compound  symmetry  system  measured  method  remark  result
Ga2SnTe  I-42d  temperature: 300  -  Boltzmann equation in PET-MAD, on a structure that the potential relaxed and DFT didn't  -  mean LTC at 300 K (phonon Boltzmann equation, machine-learned force field) 8.54 W m⁻¹ K⁻¹; phonon thermal conductivity in the direction of highest conductivity at 300 K from Boltzmann transport calculations with an ML potential 8.62 W m⁻¹ K⁻¹; lattice thermal conductivity along the least conductive direction at 300 K (BTE, machine-learned potential) 8.37 W m⁻¹ K⁻¹; ratio of maximum to minimum directional lattice thermal conductivity at 300 K from the Boltzmann transport equation with a machine learning interatomic potential 1.03; average isotopically pure lattice thermal conductivity at 300 K (BTE, machine-learning potential) 8.72 W m⁻¹ K⁻¹; average phonon linewidth-to-frequency ratio at 300 K from the Boltzmann transport equation with a machine-learned interatomic potential 0.90 %
orthorhombic SrZn$_2$O$_3$  P2$_1$2$_1$2$_1$, no. 19  temperature: 300  -  Boltzmann equation in PET-MAD, on a structure that the potential relaxed and DFT didn't  -  mean LTC at 300 K (phonon Boltzmann equation, machine-learned force field) 1.58 W m⁻¹ K⁻¹; phonon thermal conductivity in the direction of highest conductivity at 300 K from Boltzmann transport calculations with an ML potential 2.20 W m⁻¹ K⁻¹; lattice thermal conductivity along the least conductive direction at 300 K (BTE, machine-learned potential) 1.27 W m⁻¹ K⁻¹; ratio of maximum to minimum directional lattice thermal conductivity at 300 K from the Boltzmann transport equation with a machine learning interatomic potential 1.74; average isotopically pure lattice thermal conductivity at 300 K (BTE, machine-learning potential) 1.59 W m⁻¹ K⁻¹; average phonon linewidth-to-frequency ratio at 300 K from the Boltzmann transport equation with a machine-learned interatomic potential 4.90 %
cubic CdZn$_3$Se$_4$  P$\bar{4}$3m, no. 215  temperature: 300  -  Boltzmann equation in PET-MAD, on a structure that the potential relaxed and DFT didn't  -  mean LTC at 300 K (phonon Boltzmann equation, machine-learned force field) 8.59 W m⁻¹ K⁻¹; phonon thermal conductivity in the direction of highest conductivity at 300 K from Boltzmann transport calculations with an ML potential 8.59 W m⁻¹ K⁻¹; lattice thermal conductivity along the least conductive direction at 300 K (BTE, machine-learned potential) 8.59 W m⁻¹ K⁻¹; ratio of maximum to minimum directional lattice thermal conductivity at 300 K from the Boltzmann transport equation with a machine learning interatomic potential 1.00; average isotopically pure lattice thermal conductivity at 300 K (BTE, machine-learning potential) 8.86 W m⁻¹ K⁻¹; average phonon linewidth-to-frequency ratio at 300 K from the Boltzmann transport equation with a machine-learned interatomic potential 1.21 %
rhombohedral Ca$_2$AsI  R$\bar{3}$m, no. 166  temperature: 300  -  Boltzmann equation in PET-MAD, on a structure that the potential relaxed and DFT didn't  -  mean LTC at 300 K (phonon Boltzmann equation, machine-learned force field) 1.98 W m⁻¹ K⁻¹; phonon thermal conductivity in the direction of highest conductivity at 300 K from Boltzmann transport calculations with an ML potential 2.31 W m⁻¹ K⁻¹; lattice thermal conductivity along the least conductive direction at 300 K (BTE, machine-learned potential) 1.34 W m⁻¹ K⁻¹; ratio of maximum to minimum directional lattice thermal conductivity at 300 K from the Boltzmann transport equation with a machine learning interatomic potential 1.72; average isotopically pure lattice thermal conductivity at 300 K (BTE, machine-learning potential) 1.99 W m⁻¹ K⁻¹; average phonon linewidth-to-frequency ratio at 300 K from the Boltzmann transport equation with a machine-learned interatomic potential 2.17 %
rhombohedral Y$_4$C$_2$F  R$\bar{3}$m, no. 166  temperature: 300  -  Boltzmann equation in PET-MAD, on a structure that the potential relaxed and DFT didn't  without scattering by electrons; metallic, and in good metals electrons carry most of the heat; the lattice part leaves out scattering by electrons, so may be too high  mean LTC at 300 K (phonon Boltzmann equation, machine-learned force field) 4.13 W m⁻¹ K⁻¹; phonon thermal conductivity in the direction of highest conductivity at 300 K from Boltzmann transport calculations with an ML potential 5.35 W m⁻¹ K⁻¹; lattice thermal conductivity along the least conductive direction at 300 K (BTE, machine-learned potential) 1.70 W m⁻¹ K⁻¹; ratio of maximum to minimum directional lattice thermal conductivity at 300 K from the Boltzmann transport equation with a machine learning interatomic potential 3.15; average isotopically pure lattice thermal conductivity at 300 K (BTE, machine-learning potential) 4.14 W m⁻¹ K⁻¹; a-axis lattice thermal conductivity at 300 K (BTE, machine-learned potential) 5.35 W m⁻¹ K⁻¹
tetragonal Li$_2$ZnSnSe$_4$  I$\bar{4}$, no. 82  temperature: 300  -  Boltzmann equation in PET-MAD, on a structure that the potential relaxed and DFT didn't  -  mean LTC at 300 K (phonon Boltzmann equation, machine-learned force field) 6.56 W m⁻¹ K⁻¹; phonon thermal conductivity in the direction of highest conductivity at 300 K from Boltzmann transport calculations with an ML potential 7.90 W m⁻¹ K⁻¹; lattice thermal conductivity along the least conductive direction at 300 K (BTE, machine-learned potential) 5.89 W m⁻¹ K⁻¹; ratio of maximum to minimum directional lattice thermal conductivity at 300 K from the Boltzmann transport equation with a machine learning interatomic potential 1.34; average isotopically pure lattice thermal conductivity at 300 K (BTE, machine-learning potential) 6.79 W m⁻¹ K⁻¹; average phonon linewidth-to-frequency ratio at 300 K from the Boltzmann transport equation with a machine-learned interatomic potential 1.35 %
orthorhombic lithium metahafnate  Cmmm, no. 65  temperature: 300  -  Boltzmann equation in PET-MAD, on a structure that the potential relaxed and DFT didn't  -  mean LTC at 300 K (phonon Boltzmann equation, machine-learned force field) 11.87 W m⁻¹ K⁻¹; phonon thermal conductivity in the direction of highest conductivity at 300 K from Boltzmann transport calculations with an ML potential 15.62 W m⁻¹ K⁻¹; lattice thermal conductivity along the least conductive direction at 300 K (BTE, machine-learned potential) 5.05 W m⁻¹ K⁻¹; ratio of maximum to minimum directional lattice thermal conductivity at 300 K from the Boltzmann transport equation with a machine learning interatomic potential 3.10; average isotopically pure lattice thermal conductivity at 300 K (BTE, machine-learning potential) 11.95 W m⁻¹ K⁻¹; average phonon linewidth-to-frequency ratio at 300 K from the Boltzmann transport equation with a machine-learned interatomic potential 4.65 %
orthorhombic copper zinc tin selenide  Pmn2$_1$, no. 31  temperature: 300  Cu2ZnSnSe4 (I-4): thermal conductivity 3.3 W/(m K) (300 K)  Boltzmann equation in PET-MAD, on a structure that the potential relaxed and DFT didn't  -  mean LTC at 300 K (phonon Boltzmann equation, machine-learned force field) 4.63 W m⁻¹ K⁻¹; phonon thermal conductivity in the direction of highest conductivity at 300 K from Boltzmann transport calculations with an ML potential 4.84 W m⁻¹ K⁻¹; lattice thermal conductivity along the least conductive direction at 300 K (BTE, machine-learned potential) 4.34 W m⁻¹ K⁻¹; ratio of maximum to minimum directional lattice thermal conductivity at 300 K from the Boltzmann transport equation with a machine learning interatomic potential 1.12; average isotopically pure lattice thermal conductivity at 300 K (BTE, machine-learning potential) 4.68 W m⁻¹ K⁻¹; average phonon linewidth-to-frequency ratio at 300 K from the Boltzmann transport equation with a machine-learned interatomic potential 2.90 %
monoclinic cobalt(II) pyrovanadate  C2/c, no. 15  temperature: 300  -  Boltzmann equation in PET-OMat, on a structure that the potential relaxed and DFT didn't  -  mean LTC at 300 K (phonon Boltzmann equation, machine-learned force field) 2.74 W m⁻¹ K⁻¹; phonon thermal conductivity in the direction of highest conductivity at 300 K from Boltzmann transport calculations with an ML potential 3.18 W m⁻¹ K⁻¹; lattice thermal conductivity along the least conductive direction at 300 K (BTE, machine-learned potential) 2.39 W m⁻¹ K⁻¹; ratio of maximum to minimum directional lattice thermal conductivity at 300 K from the Boltzmann transport equation with a machine learning interatomic potential 1.33; average isotopically pure lattice thermal conductivity at 300 K (BTE, machine-learning potential) 2.75 W m⁻¹ K⁻¹; average phonon linewidth-to-frequency ratio at 300 K from the Boltzmann transport equation with a machine-learned interatomic potential 3.37 %
orthorhombic Be$_2$PN$_3$  Cmc2$_1$, no. 36  temperature: 300  -  Boltzmann equation in PET-MAD, on a structure that the potential relaxed and DFT didn't  -  mean LTC at 300 K (phonon Boltzmann equation, machine-learned force field) 111.15 W m⁻¹ K⁻¹; phonon thermal conductivity in the direction of highest conductivity at 300 K from Boltzmann transport calculations with an ML potential 136.27 W m⁻¹ K⁻¹; lattice thermal conductivity along the least conductive direction at 300 K (BTE, machine-learned potential) 87.87 W m⁻¹ K⁻¹; ratio of maximum to minimum directional lattice thermal conductivity at 300 K from the Boltzmann transport equation with a machine learning interatomic potential 1.55; average isotopically pure lattice thermal conductivity at 300 K (BTE, machine-learning potential) 111.34 W m⁻¹ K⁻¹; average phonon linewidth-to-frequency ratio at 300 K from the Boltzmann transport equation with a machine-learned interatomic potential 0.21 %
cubic cadmium(II) telluride  F$\bar{4}$3m, no. 216  temperature: 300  thermal conductivity 0.06 W/(cm K) (298 K, approximate value)  Boltzmann equation in PET-MAD, on a structure that the potential relaxed and DFT didn't  -  mean LTC at 300 K (phonon Boltzmann equation, machine-learned force field) 5.91 W m⁻¹ K⁻¹; phonon thermal conductivity in the direction of highest conductivity at 300 K from Boltzmann transport calculations with an ML potential 5.91 W m⁻¹ K⁻¹; lattice thermal conductivity along the least conductive direction at 300 K (BTE, machine-learned potential) 5.91 W m⁻¹ K⁻¹; average isotopically pure lattice thermal conductivity at 300 K (BTE, machine-learning potential) 6.05 W m⁻¹ K⁻¹; average phonon linewidth-to-frequency ratio at 300 K from the Boltzmann transport equation with a machine-learned interatomic potential 3.14 %; proportion of lattice thermal conductivity due to interband phonon tunnelling at 300 K (Boltzmann transport, machine-learned interatomic potential) 2.22 %
monoclinic ScGaO$_3$  C2/m, no. 12  temperature: 300  -  Boltzmann equation in PET-MAD, on a structure that the potential relaxed and DFT didn't  -  mean LTC at 300 K (phonon Boltzmann equation, machine-learned force field) 19.53 W m⁻¹ K⁻¹; phonon thermal conductivity in the direction of highest conductivity at 300 K from Boltzmann transport calculations with an ML potential 28.75 W m⁻¹ K⁻¹; lattice thermal conductivity along the least conductive direction at 300 K (BTE, machine-learned potential) 13.36 W m⁻¹ K⁻¹; ratio of maximum to minimum directional lattice thermal conductivity at 300 K from the Boltzmann transport equation with a machine learning interatomic potential 2.15; average isotopically pure lattice thermal conductivity at 300 K (BTE, machine-learning potential) 19.71 W m⁻¹ K⁻¹; average phonon linewidth-to-frequency ratio at 300 K from the Boltzmann transport equation with a machine-learned interatomic potential 1.08 %
tetragonal copper zinc tin sulfide  I$\bar{4}$, no. 82  temperature: 300  thermal conductivity 5.1 W/(m K) (single crystal, 295 K, 3-omega method)  Boltzmann equation in PET-MAD, on a structure that the potential relaxed and DFT didn't  -  mean LTC at 300 K (phonon Boltzmann equation, machine-learned force field) 6.61 W m⁻¹ K⁻¹; phonon thermal conductivity in the direction of highest conductivity at 300 K from Boltzmann transport calculations with an ML potential 6.84 W m⁻¹ K⁻¹; lattice thermal conductivity along the least conductive direction at 300 K (BTE, machine-learned potential) 6.49 W m⁻¹ K⁻¹; ratio of maximum to minimum directional lattice thermal conductivity at 300 K from the Boltzmann transport equation with a machine learning interatomic potential 1.05; average isotopically pure lattice thermal conductivity at 300 K (BTE, machine-learning potential) 6.66 W m⁻¹ K⁻¹; average phonon linewidth-to-frequency ratio at 300 K from the Boltzmann transport equation with a machine-learned interatomic potential 2.55 %
orthorhombic PtSnS  Pca2$_1$, no. 29  temperature: 300  -  Boltzmann equation in PET-MAD, on a structure that the potential relaxed and DFT didn't  -  mean LTC at 300 K (phonon Boltzmann equation, machine-learned force field) 15.87 W m⁻¹ K⁻¹; phonon thermal conductivity in the direction of highest conductivity at 300 K from Boltzmann transport calculations with an ML potential 17.33 W m⁻¹ K⁻¹; lattice thermal conductivity along the least conductive direction at 300 K (BTE, machine-learned potential) 13.67 W m⁻¹ K⁻¹; ratio of maximum to minimum directional lattice thermal conductivity at 300 K from the Boltzmann transport equation with a machine learning interatomic potential 1.27; average isotopically pure lattice thermal conductivity at 300 K (BTE, machine-learning potential) 16.53 W m⁻¹ K⁻¹; average phonon linewidth-to-frequency ratio at 300 K from the Boltzmann transport equation with a machine-learned interatomic potential 0.32 %
rhombohedral CdSnF$_6$  R$\bar{3}$, no. 148  temperature: 300  -  Boltzmann equation in PET-MAD, on a structure that the potential relaxed and DFT didn't  -  mean LTC at 300 K (phonon Boltzmann equation, machine-learned force field) 2.41 W m⁻¹ K⁻¹; phonon thermal conductivity in the direction of highest conductivity at 300 K from Boltzmann transport calculations with an ML potential 2.98 W m⁻¹ K⁻¹; lattice thermal conductivity along the least conductive direction at 300 K (BTE, machine-learned potential) 2.12 W m⁻¹ K⁻¹; ratio of maximum to minimum directional lattice thermal conductivity at 300 K from the Boltzmann transport equation with a machine learning interatomic potential 1.41; average isotopically pure lattice thermal conductivity at 300 K (BTE, machine-learning potential) 2.41 W m⁻¹ K⁻¹; average phonon linewidth-to-frequency ratio at 300 K from the Boltzmann transport equation with a machine-learned interatomic potential 5.18 %
tetragonal LaZnPO  P4/nmm, no. 129  temperature: 300  -  Boltzmann equation in PET-MAD, on a structure that the potential relaxed and DFT didn't  -  mean LTC at 300 K (phonon Boltzmann equation, machine-learned force field) 8.33 W m⁻¹ K⁻¹; phonon thermal conductivity in the direction of highest conductivity at 300 K from Boltzmann transport calculations with an ML potential 10.52 W m⁻¹ K⁻¹; lattice thermal conductivity along the least conductive direction at 300 K (BTE, machine-learned potential) 3.96 W m⁻¹ K⁻¹; ratio of maximum to minimum directional lattice thermal conductivity at 300 K from the Boltzmann transport equation with a machine learning interatomic potential 2.66; average isotopically pure lattice thermal conductivity at 300 K (BTE, machine-learning potential) 8.47 W m⁻¹ K⁻¹; average phonon linewidth-to-frequency ratio at 300 K from the Boltzmann transport equation with a machine-learned interatomic potential 1.81 %
wurtzite-derived Mg$_2$PN$_3$  -  temperature: 300  -  Boltzmann equation in PET-MAD, on a structure that the potential relaxed and DFT didn't  -  mean LTC at 300 K (phonon Boltzmann equation, machine-learned force field) 24.27 W m⁻¹ K⁻¹; phonon thermal conductivity in the direction of highest conductivity at 300 K from Boltzmann transport calculations with an ML potential 30.01 W m⁻¹ K⁻¹; lattice thermal conductivity along the least conductive direction at 300 K (BTE, machine-learned potential) 18.61 W m⁻¹ K⁻¹; ratio of maximum to minimum directional lattice thermal conductivity at 300 K from the Boltzmann transport equation with a machine learning interatomic potential 1.61; average isotopically pure lattice thermal conductivity at 300 K (BTE, machine-learning potential) 24.88 W m⁻¹ K⁻¹; average phonon linewidth-to-frequency ratio at 300 K from the Boltzmann transport equation with a machine-learned interatomic potential 0.98 %
rhombohedral MgNi$_4$O$_8$  R$\bar{3}$m, no. 166  temperature: 300  -  Boltzmann equation in PET-OMat, on a structure that the potential relaxed and DFT didn't  without scattering by spins  mean LTC at 300 K (phonon Boltzmann equation, machine-learned force field) 18.30 W m⁻¹ K⁻¹; phonon thermal conductivity in the direction of highest conductivity at 300 K from Boltzmann transport calculations with an ML potential 24.07 W m⁻¹ K⁻¹; lattice thermal conductivity along the least conductive direction at 300 K (BTE, machine-learned potential) 6.75 W m⁻¹ K⁻¹; ratio of maximum to minimum directional lattice thermal conductivity at 300 K from the Boltzmann transport equation with a machine learning interatomic potential 3.57; average isotopically pure lattice thermal conductivity at 300 K (BTE, machine-learning potential) 18.75 W m⁻¹ K⁻¹; a-axis lattice thermal conductivity at 300 K (BTE, machine-learned potential) 24.07 W m⁻¹ K⁻¹
rhombohedral V$_3$MoO$_6$  R3, no. 146  temperature: 300  -  Boltzmann equation in PET-OMat, on a structure that the potential relaxed and DFT didn't  without scattering by spins  mean LTC at 300 K (phonon Boltzmann equation, machine-learned force field) 12.81 W m⁻¹ K⁻¹; phonon thermal conductivity in the direction of highest conductivity at 300 K from Boltzmann transport calculations with an ML potential 12.82 W m⁻¹ K⁻¹; lattice thermal conductivity along the least conductive direction at 300 K (BTE, machine-learned potential) 12.79 W m⁻¹ K⁻¹; ratio of maximum to minimum directional lattice thermal conductivity at 300 K from the Boltzmann transport equation with a machine learning interatomic potential 1.00; average isotopically pure lattice thermal conductivity at 300 K (BTE, machine-learning potential) 12.99 W m⁻¹ K⁻¹; a-axis lattice thermal conductivity at 300 K (BTE, machine-learned potential) 12.82 W m⁻¹ K⁻¹
zircon-type scandium orthovanadate  -  temperature: 300  -  Boltzmann equation in PET-MAD, on a structure that the potential relaxed and DFT didn't  -  mean LTC at 300 K (phonon Boltzmann equation, machine-learned force field) 4.04 W m⁻¹ K⁻¹; phonon thermal conductivity in the direction of highest conductivity at 300 K from Boltzmann transport calculations with an ML potential 4.57 W m⁻¹ K⁻¹; lattice thermal conductivity along the least conductive direction at 300 K (BTE, machine-learned potential) 3.78 W m⁻¹ K⁻¹; ratio of maximum to minimum directional lattice thermal conductivity at 300 K from the Boltzmann transport equation with a machine learning interatomic potential 1.21; average isotopically pure lattice thermal conductivity at 300 K (BTE, machine-learning potential) 4.05 W m⁻¹ K⁻¹; average phonon linewidth-to-frequency ratio at 300 K from the Boltzmann transport equation with a machine-learned interatomic potential 3.75 %
AlP  F-43m  temperature: 300, grain: 20  thermal conductivity 0.9 W/(cm K) (300 K)  Boltzmann equation in PET-MAD, on a structure that the potential relaxed and DFT didn't  -  mean LTC at 300 K (phonon Boltzmann equation, machine-learned force field) 112.78 W m⁻¹ K⁻¹; phonon thermal conductivity in the direction of highest conductivity at 300 K from Boltzmann transport calculations with an ML potential 112.78 W m⁻¹ K⁻¹; lattice thermal conductivity along the least conductive direction at 300 K (BTE, machine-learned potential) 112.78 W m⁻¹ K⁻¹; ratio of maximum to minimum directional lattice thermal conductivity at 300 K from the Boltzmann transport equation with a machine learning interatomic potential 1.00; average isotopically pure lattice thermal conductivity at 300 K (BTE, machine-learning potential) 112.78 W m⁻¹ K⁻¹; average phonon linewidth-to-frequency ratio at 300 K from the Boltzmann transport equation with a machine-learned interatomic potential 0.29 %
cubic calcium difluoride  Fm$\bar{3}$m, no. 225  temperature: 300  thermal conductivity 10 W/(m K) (cubic)  Boltzmann equation in PET-MAD, on a structure that the potential relaxed and DFT didn't  -  mean LTC at 300 K (phonon Boltzmann equation, machine-learned force field) 8.97 W m⁻¹ K⁻¹; phonon thermal conductivity in the direction of highest conductivity at 300 K from Boltzmann transport calculations with an ML potential 8.97 W m⁻¹ K⁻¹; lattice thermal conductivity along the least conductive direction at 300 K (BTE, machine-learned potential) 8.97 W m⁻¹ K⁻¹; ratio of maximum to minimum directional lattice thermal conductivity at 300 K from the Boltzmann transport equation with a machine learning interatomic potential 1.00; average isotopically pure lattice thermal conductivity at 300 K (BTE, machine-learning potential) 9.01 W m⁻¹ K⁻¹; average phonon linewidth-to-frequency ratio at 300 K from the Boltzmann transport equation with a machine-learned interatomic potential 3.28 %
La3BiO6  P21/c  temperature: 300  -  Boltzmann equation in PET-MAD, on a structure that the potential relaxed and DFT didn't  -  mean LTC at 300 K (phonon Boltzmann equation, machine-learned force field) 0.825 W m⁻¹ K⁻¹; phonon thermal conductivity in the direction of highest conductivity at 300 K from Boltzmann transport calculations with an ML potential 1.01 W m⁻¹ K⁻¹; lattice thermal conductivity along the least conductive direction at 300 K (BTE, machine-learned potential) 0.54 W m⁻¹ K⁻¹; ratio of maximum to minimum directional lattice thermal conductivity at 300 K from the Boltzmann transport equation with a machine learning interatomic potential 1.86; average isotopically pure lattice thermal conductivity at 300 K (BTE, machine-learning potential) 0.83 W m⁻¹ K⁻¹; average phonon linewidth-to-frequency ratio at 300 K from the Boltzmann transport equation with a machine-learned interatomic potential 4.82 %
MgTe  F-43m  temperature: 300  -  Boltzmann equation in PET-MAD, on a structure that the potential relaxed and DFT didn't  -  mean LTC at 300 K (phonon Boltzmann equation, machine-learned force field) 17.12 W m⁻¹ K⁻¹; phonon thermal conductivity in the direction of highest conductivity at 300 K from Boltzmann transport calculations with an ML potential 17.12 W m⁻¹ K⁻¹; lattice thermal conductivity along the least conductive direction at 300 K (BTE, machine-learned potential) 17.12 W m⁻¹ K⁻¹; ratio of maximum to minimum directional lattice thermal conductivity at 300 K from the Boltzmann transport equation with a machine learning interatomic potential 1.00; average isotopically pure lattice thermal conductivity at 300 K (BTE, machine-learning potential) 17.95 W m⁻¹ K⁻¹; average phonon linewidth-to-frequency ratio at 300 K from the Boltzmann transport equation with a machine-learned interatomic potential 0.90 %